cubic MgCdIn4O8 [F-43m] | SevenNet-l3i5 (machine-learned potential) | volume 14 Å³ per atom
monoclinic AgSnFe2F9 [C2/c] | PBE+U | theoretical gap between filled and empty bands at the mesh's k-points, which can be wider than the band gap (0 if under 0.1 eV) 1.68 eV
trigonal ordered In0.75Al0.25P [P3m1] | r2SCAN+rVV10 | theoretical band gap 1.6 eV [experiment: In0.75Al0.25P (alloy, P63mc): band gap = 2.05 eV (nanostructure, 300 K, cathodoluminescence)]
rhombohedral PtNiS2 [R3m] | DFT (LDA) | formation energy -0.4 eV per atom
m-Ni4B3, +3% isotropic strain within the (100) plane | DFT-PBEsol | density of states within about 0.4 eV of the Fermi level 0.444 states/eV per atom
tetragonal ZrVC2 [P4/mmm] | DFT-PBE (remark: doubtful: it includes the strain energy of another functional's geometry) | formation energy -0.5 eV per atom
rhombohedral PbSiSb2 [R3m] | rVV10 | formation energy 0.3 eV per atom
Ta4Ti2C3N3 [P-62m] | SevenNet-l3i5 (machine-learned potential) | lowest optical phonon at the zone centre (negative if imaginary) 118.7 cm⁻¹
tetragonal YAlN2 [P4/mmm] | DFT-PBEsol | elastic constant C13 101.7 GPa | elastic constant C33 364.5 GPa | elastic constant C44 147.3 GPa
rhombohedral ordered ZnSe0.4Te0.6 [R3m] | PET-OMat-S (machine-learned potential) | bulk modulus 46 GPa
SrAl2ZrO6 [Imm2], +0.8% biaxial strain in the (001) plane | HSE06@PBE | theoretical band gap 5.5 eV
Hf2TiNbN4 [R3m] | PET-OMAD-S (machine-learned potential) | shear modulus (Hill average) 143.1 GPa | Young's modulus (Hill average) 363.3 GPa | elastic constant C11 441.3 GPa | elastic constant C12 136.7 GPa | elastic constant C13 205.9 GPa | elastic constant C33 380.1 GPa
monoclinic HfNiGeSi [Pm], under biaxial strain of +2.4% in the (001) plane, other dimensions fixed | DFT-PBE (remark: doubtful) | energy relative to the unstrained cell 13.53 meV/atom
rhombohedral VCoNiSi3 [R3m], +1.2% strain applied along the [0001] axis | PET-OMat-S (machine-learned potential) | volume 13 Å³ per atom
cubic ordered InSb0.25As0.75 [P-43m] | PBE0 | theoretical band gap 0.8 eV
LaRhIn [P-62m] | PW91 (remark: doubtful: it includes the strain energy of another functional's geometry) | formation energy -0.7 eV per atom